DFT results

DFT-PBEsol predicts that Mn2MoO6 (No. 162) (remark: doubtful; without LO-TO splitting) has a highest optical phonon frequency at Γ of 689 1/cm.
DFT-HSE06 predicts that SnCuLaS3 (No. 11) (under biaxial strain of +2% in the (001) plane) has a calculated smallest valence-to-conduction band gap at the same k-point of 2.317 eV.
r²SCAN+D3(BJ) gives C5P4 (No. 161) (P = 1.5 GPa) a volume of 18.6 Å³/atom.
DFT-PBEsol gives Sc4Ga3Si5 (Cm) an enthalpy of formation of -0.54 eV per atom.
DFT (LDA) predicts that Au2AgZn (P4mm) has a volume of 15.4 Å³/atom.
PET-OMAD-S+D3(BJ) (machine-learned potential) predicts that wurtzite ZnO (No. 186) (under uniaxial strain of -1% in the [1-100] direction) has a volume of 11.6 Å³/atom. Measurements on unstrained ZnO (P63mc) find a volume of 11.90 Å³/atom (298 K, diffraction).
DFT-HSE06 gives ZnAs (Pbca) (-1.6% uniaxial strain along [010]) a calculated smallest valence-to-conduction band gap at the same k-point of 1.406 eV.
DFT-r2SCAN predicts that CoV2C (No. 160) has an enthalpy of formation of -0.28 eV per atom.
DFT-PBEsol predicts that ZnMg3O4 (No. 166) (under uniaxial strain of -1.6% in the [1-100] direction) has a calculated smallest valence-to-conduction band gap at the same k-point of 3.275 eV.
DFT-r2SCAN predicts that GaIn3TeSe3 (No. 6) has a volume of 28.2 Å³/atom.
mBEEF predicts that NaLiIn2Te4 (I-4) has a volume of 36.0 Å³/atom.
PET-OMAD-S (machine-learned potential) predicts that AlMo2ZrN4 (No. 156) has an incompressibility of 206 GPa.
DFT-r2SCAN gives Sn3Mn4Sr4Ge (No. 107) (remark: not the ground state; doubtful) an enthalpy of formation of -0.48 eV per atom.
PET-OMat-S (machine-learned potential) gives HgMgSe2 (No. 122) (under uniaxial strain of -2% in the [001] direction) a volume of 28.7 Å³/atom.
RPA@r²SCAN predicts that OsPdSb (F-43m) has an enthalpy of formation of 0.32 eV per atom.
HSE06+D3(BJ) gives HfZrTa2Se8 (C2/m) (remark: doubtful: it includes the strain energy of another functional's geometry) an alloy formation enthalpy from the P-3m1 parent compounds HfTaSe4 and ZrTaSe4 of 0.070 meV per atom.
r²SCAN+rVV10 gives Ga2Se2Te (No. 166) (under biaxial strain of +1% in the (0001) plane) a volume of 23.9 Å³/atom. Experiment gives unstrained Ga2Se2Te (I41md) a volume of 28.26 Å³/atom (diffraction).
DFT (LDA) gives La2Zn2PSbO2 (P4mm) (-1.5% uniaxial strain along [100]) a volume of 18.6 Å³/atom.
DFT-r2SCAN gives Ag4KCs3O4 (No. 1) a conduction-band effective mass of 1.32 m_0.
r²SCAN+SOC gives Mo3ZrGe2 (No. 107) a near-Fermi-level density of states (DOS, window half-width ≈ 0.2 eV) of 0.423 states/eV per atom.
SCAN gives FeSi (P63/mmc) a near-Fermi-level density of states (DOS, window half-width ≈ 0.2 eV) of 0.702 states/eV per atom, an average v_F of 3.869 10⁵ m/s, a spin polarization near the Fermi level of -50.08 % and a maximum local spin moment of 2.253 Bohr magnetons.
r²SCAN+D3(BJ) predicts that HfZrSnS6 (Cm) (+1% biaxial strain in the (001) plane) has a unit cell dimension a of 19.30 Å, a cell length b of 3.683 Å, a cell length c of 5.874 Å, a density ρ of 4.620 g/cc, an average nearest-neighbor distance of 2.536 Å and a shortest Zr nearest-neighbour distance of 2.532 Å.
MS-PBEl predicts that SrCaZrPbO6 (R3) (remark: doubtful) has a reciprocal of the direction-averaged inverse hole effective mass of 1.956 m_0.
DFT-PBEsol gives InIr2Ge (No. 123) (remark: without LO-TO splitting) a highest optical phonon frequency at Γ of 241 1/cm.